Simulation summary

Task: estimate the r2SCAN result for SrCaN [P2/c] (periodic 2/2 multilayer).
Answer: density of states within about 0.4 eV of the Fermi level 0.278 states/eV per atom

Q: What does PBEsol give for AuCuSn [I4/mmm]?
A: The density of states within about 0.4 eV of the Fermi level is 0.303 states/eV per atom.

Task: estimate the PBEsol result for silver subfluoride (Ag<sub>2</sub>F) [P-3m1].
Answer: density of states within about 0.4 eV of the Fermi level 0.125 states/eV per atom

Task: estimate the r²SCAN+rVV10 result for 3C-Ag.
Answer: density of states within about 0.4 eV of the Fermi level 0.253 states/eV per atom, Drude plasma energy (mean over directions) 9.369 eV and resistivity times mean free path, ρλ (mean over directions) 8.457 10⁻¹⁶ Ω m²
In the lab, it shows a plasma energy of 8.9 eV (Drude fit to optical data).